Simulation summary

Q: What does r2SCAN+rVV10 give for Mn3NaS6 (P-3m1)?
A: The calculated energy band gap is 0.00 eV.

As measured, GaAgO2 (R-3m) has a band gap of 2.38 eV (α, delafossite).
Q: What does hybrid DFT (HSE06) give for delafossite GaAgO2 (R-3m)?
A: The calculated energy band gap is 2.02 eV.

Task: estimate the hybrid DFT (HSE06) result for K2B12H12 (Fm-3).
Answer: calculated energy band gap 6.82 eV

Task: estimate the hybrid DFT (HSE06) result for laihunite (Fe3Si2O8).
Answer: calculated energy band gap 1.91 eV

Q: What does r2SCAN+rVV10 give for RuVTe3 (P21/m)?
A: The calculated energy band gap is 0.00 eV.

Task: estimate the DFT (r2SCAN) result for TcCu2I6 (P2_1/c).
Answer: calculated energy band gap 0.80 eV

When ZnSiAs2 (I-42d) is measured, the band gap is 1.7 eV.
Task: estimate the evGW0 result for chalcopyrite ZnSiAs2.
Answer: calculated energy band gap 1.98 eV

Task: estimate the hybrid DFT (HSE06) result for cubic perovskite AlYO3.
Answer: calculated energy band gap 4.40 eV

Task: estimate the GW (G₀W₀@HSE06) result for Cd3Se2S (Cc).
Answer: calculated energy band gap 2.18 eV

Q: What does hybrid DFT (HSE06) give for RbHTeO3 (P-1)?
A: The calculated energy band gap is 4.56 eV.

Task: estimate the hybrid DFT (HSE06) result for MgK6Te4 (P6_3mc).
Answer: calculated energy band gap 2.73 eV

Task: estimate the hybrid DFT (HSE06) result for Cd8Te7S (P-42m).
Answer: calculated energy band gap 1.53 eV

Q: What does DFT (r2SCAN) give for MnLaSrSbO6 (Pc)?
A: The calculated energy band gap is 1.86 eV.

As measured, GaAs (F-43m) has a band gap of 1.42 eV (zincblende, 298 K).
Task: estimate the r2SCAN+rVV10 result for GaAs.
Answer: calculated energy band gap 1.03 eV

Q: What does hybrid DFT (HSE06) give for ordered AlAs0.75P0.25 (P-43m)?
A: The calculated energy band gap is 2.01 eV.

As measured, Sr3Ti2O7 (I4/mmm) has a band gap of 3.2 eV (layered perovskite).
Q: What does hybrid DFT (HSE06) give for Ruddlesden–Popper Sr3Ti2O7 (I4/mmm)?
A: The calculated energy band gap is 3.44 eV.

Q: What does hybrid DFT (HSE06) give for Ba2Se3 (C2/m)?
A: The calculated energy band gap is 2.07 eV.

Task: estimate the hybrid DFT (HSE06) result for SiPN3 (Pmn2_1).
Answer: calculated energy band gap 5.30 eV

Q: What does hybrid DFT (HSE06) give for Ca2H3Br (P-3m1)?
A: The calculated energy band gap is 2.54 eV.

Q: What does hybrid DFT (HSE06) give for NaLaC2O6 (Pmc2_1)?
A: The calculated energy band gap is 6.69 eV.

Q: What does hybrid DFT (HSE06) give for InScTe2 (R-3m)?
A: The calculated energy band gap is 0.00 eV.

Task: estimate the DFT (r2SCAN) result for GaCa2N (Cmcm).
Answer: calculated energy band gap 0.00 eV

Task: estimate the hybrid DFT (HSE06) result for B4COCl6 (Pnma).
Answer: calculated energy band gap 4.78 eV

Q: What does r2SCAN+rVV10 give for Ca3P4 (Fdd2)?
A: The calculated energy band gap is 1.03 eV.

Q: What does DFT (r2SCAN) give for HgBaS2 (Pmc2_1)?
A: The calculated energy band gap is 1.47 eV.

Q: What does hybrid DFT (HSE06) give for Zr3GeO8 (I-42m)?
A: The calculated energy band gap is 5.73 eV.

Q: What does HSEsol give for AlInTe3 (Cc)?
A: The calculated energy band gap is 1.60 eV.

Q: What does hybrid DFT (HSE06) give for SnSe3 (P2_1/m)?
A: The calculated energy band gap is 0.00 eV.

Q: What does DFT (r2SCAN) give for Ba4MgC4N8F2 (I-4)?
A: The calculated energy band gap is 4.21 eV.

Task: estimate the hybrid DFT (HSE06) result for SiAsTe3 (R-3).
Answer: calculated energy band gap 1.03 eV

Measurements on SrZn2P2 (P-3m1) find an optical gap of 1.7 eV (an indirect gap, at an unstated temperature, from a diffuse-reflectance Tauc plot, on a powder).
Q: What does DFT (r2SCAN) give for SrZn2P2 (P-3m1)?
A: The calculated energy band gap is 1.09 eV.

Task: estimate the hybrid DFT (HSE06) result for Mg3O4H2 (P-3m1).
Answer: calculated energy band gap 5.99 eV